DFT results

formula & symmetry & case & theory & result & observed \\
\hline
CuPdSbS$_{3}$ & P2$_{1}$2$_{1}$2$_{1}$ & - & strained cells' stresses (r2SCAN+rVV10) & longitudinal modulus M passed to AMSET 94 GPa & - \\
Ca5P8 & C2/m & - & r²SCAN & heat of formation -1.08 eV atom⁻¹ & - \\
WC-type ZrSe & - & - & r²SCAN & cell volume per atom 20.1 Å^3/atom & - \\
(10$\bar{1}$1) Mo$_{2}$GaC MAX phase surface & P6$_{3}$/mmc & - & r²SCAN & surface energy per unit area 1.95 J/m² & - \\
Zn2SiO4-III & Pnma & - & r²SCAN & net magnetization 0.00 μB per atom & - \\
Ba$_{2}$Si$_{3}$O$_{8}$ & P2$_{1}$/c & gap: HSE06, wavelength: 589, thickness: 500 & r2SCAN with independent particles and HSE06's gap, at long wavelengths & independent-particle refractive index in the long-wavelength limit 1.621; zero-frequency birefringence at the independent-particle level 0.022 & refractive index 1.622 (powder, at 656 nm, middle principal value, immersion) \\
Sc$_{2}$WO$_{6}$ & P321 & - & HSE06 & calculated bandgap 4.55 eV & - \\
Fe13Ti7O30 & P1 & - & Meep, on r2SCAN+U with the gap of HSE06 & wire-grid PER at 248 nm 23.8 dB; WGP transmittance at 248 nm 50 % & - \\
(011) Y$_{4}$CuTe$_{8}$ surface & Pc & - & r2SCAN+rVV10 & surface energy per unit area 0.64 J/m² & - \\
Pb2Bi2Se5 & P-3m1 & - & r2SCAN+rVV10 & ν of the most intense IR absorption 65 cm⁻¹; integrated intensity of the strongest infrared band 3621 km/mol per formula unit; total IR intensity per unit volume 17.79 km/mol per Å³; strongest IR peak intensity normalized to the sum of all IR intensities 78 %; maximum phonon frequency ω$_{max}$ at the Gamma point (no NAC) 174 cm⁻¹ & - \\
Sc4SnS2 & R-3m & - & r²SCAN & shear modulus of elasticity 42 GPa; modulus of elasticity 107 GPa & - \\
Y3Te4 & Pbam & - & Ziman's formula (on r2SCAN's electron-phonon coupling, with PBEsol's spin-orbit correction) & r2SCAN phonon-limited temperature coefficient of resistivity α at 300 K with any correction for spin-orbit coupling 0.353 % per K & - \\
TiMoS3 & P21/m & - & r²SCAN & heat of formation -1.24 eV atom⁻¹ & - \\
LuZrN2 & R-3m & - & the bands' velocities (r2SCAN, with PBEsol's spin-orbit correction) & plasma frequency ω$_{p}$ (r²SCAN, with any spin-orbit correction) 6.37 eV & - \\
La$_{4}$GeSbTe$_{2}$ & P2/m & - & r2SCAN+rVV10, with independent particles & film extinction coefficient at 193 nm 2.11; index of refraction of the film at 193 nm 1.60 & - \\
Y$_{3}$CSe$_{2}$ & P$\bar{3}$m1 & - & r2SCAN, for the best-conducting or the mean polarisation & first plasmon energy E$_{p}$ (best-conducting or mean polarisation) 1.40 eV & - \\